Calculated properties

* monoclinic ordered PtS₀.₅Se₁.₅ [P2/m], two-dimensional (2D) nanosheet, 1 layer: rev-vdW-DF2 electron affinity 4.6 eV
* tetragonal Hg1 K2 O2 [I4/mmm]: DFT-PBEsol volume 21 Å³ per atom; vs experiment: volume 21.47 Å³/atom (diffraction)
* orthorhombic S8 V1 W3 [Pmm2]: GFN1-xTB (tight binding) (remark: doubtful: it relaxed to a cell whose proportions differ from the given one's by over 8%) density of states within about 0.4 eV of the Fermi level 0.382 states/eV per atom
* trigonal Co1 Cu5 [P3̄m1], substitutional Pd on the Cu site (Pd_Cu) (site 1 of 3), 5% Pd: rev-vdW-DF2 density of states within about 0.4 eV of the Fermi level 0.572 states/eV per atom, spin polarisation near the Fermi level -41.94 %, net spin moment of the cell 6.385 μB, largest spin moment on one atom 1.570 μB
* InGaTe2 [R-3m], (11-20) surface, 6.3 Å film: r²SCAN+SOC work function 4.4 eV
* trigonal K2 Pt1 Si2 [P3̄m1], (112̄0) face, 11.5 Å film: DFT-HSE06 (remark: doubtful: the cells may differ in a second way, such as a distortion that only some of them made, so their differences needn't come from the stated change) calculated band gap 0.2 eV
* orthorhombic Hf2 O8 Si1 Sn1 [Pmmm]: DFT-PBE volume 12 Å³ per atom
* CuI [P3m1], sheet, 2 layers: DFT-HSE06 ionization energy 5.6 eV; vs experiment: CuI (F-43m): ionisation energy 5.2 eV
* hexagonal Mo1 P1 [P6̄m2], (112̄0) face, 8.0 Å film: DFT-PBEsol work function 4.6 eV
* orthorhombic Si1 Ti1 [Cmmm], (100) face, 7.2 Å film: DFT-PBEsol density of states within about 0.2 eV of the Fermi level 0.685 states/eV per atom
* skutterudite LaOs₄As₁₂, substitutional Zn on the As site (Zn_As), 1 in 24: DFT-PBE density of states within about 0.4 eV of the Fermi level 0.314 states/eV per atom
* monoclinic Mo2 S7 Se1 W2 [Pm], two-dimensional (2D) nanosheet, 1 layer: PBE0@PBE calculated band gap 3.0 eV
* monoclinic Hf1 Se4 Ta1 [C2/m], two-dimensional (2D) nanosheet, 3 layers: PBE+D3(BJ) work function 4.8 eV
* trigonal Au1 Cu1 Sn2 [P3̄m1]: DFT-PBEsol density of states within about 0.4 eV of the Fermi level 0.379 states/eV per atom
* rhombohedral Mo [R3̄m]: EAM (force field) volume 16 Å³ per atom; vs experiment: Mo (Im-3m): volume 15.57 Å³/atom (diffraction)
* bcc Fe [Im-3m], (111) surface, 5.6 Å film: DFT-PBE magnetic moment 2.6 μB per atom
* trigonal Hf1 S1 Se1 [P3m1], two-dimensional (2D) nanosheet, 5 layers: HSE06@PBE calculated smallest direct gap 2.507 eV
* rhombohedral Al1 Ga2 In1 O6 [R3], substitutional Pb on the In site (Pb_In), 1 in 4: DFT-PBE substitution energy 2.6 eV
* zinc-blende HgTe, (110) face, 11.5 Å film: DFT-r2SCAN calculated band gap 0.6 eV; vs experiment: bulk HgTe (F-43m): band gap 0 eV (a semimetal, at an unstated temperature)
* Y2C electride [R-3m], (11-20) surface, 7.2 Å film: DFT-r2SCAN density of states within about 0.2 eV of the Fermi level 0.729 states/eV per atom
* monoclinic In1 N3 Sc2 [C2/m], neutral N vacancy (V_N) (next to 2 In and 4 Sc), 36-atom cell, from the pure elements: DFT-PBEsol formation energy 2.6 eV
* monoclinic Al1 N6 Sc2 Y3 [P2/m], neutral Y vacancy (V_Y) (site 1 of 2), 24-atom cell: DFT-PBEsol (remark: doubtful: the moment doesn't fit the electron count, so bands are partly filled on this k-mesh) net spin moment of the cell 2.114 μB, largest spin moment on one atom 0.321 μB
* monoclinic As2 Sb2 Se1 Te5 [Pm], two-dimensional (2D) nanosheet, 1 layer: PBEsol+D3(BJ) cleavage energy 0.8 J/m²
* hexagonal ordered Ta₀.₄Nb₀.₆N [P6̄m2], neutral Ta vacancy (V_Ta), 40-atom cell: DFT-PBEsol density of states within about 0.4 eV of the Fermi level 0.220 states/eV per atom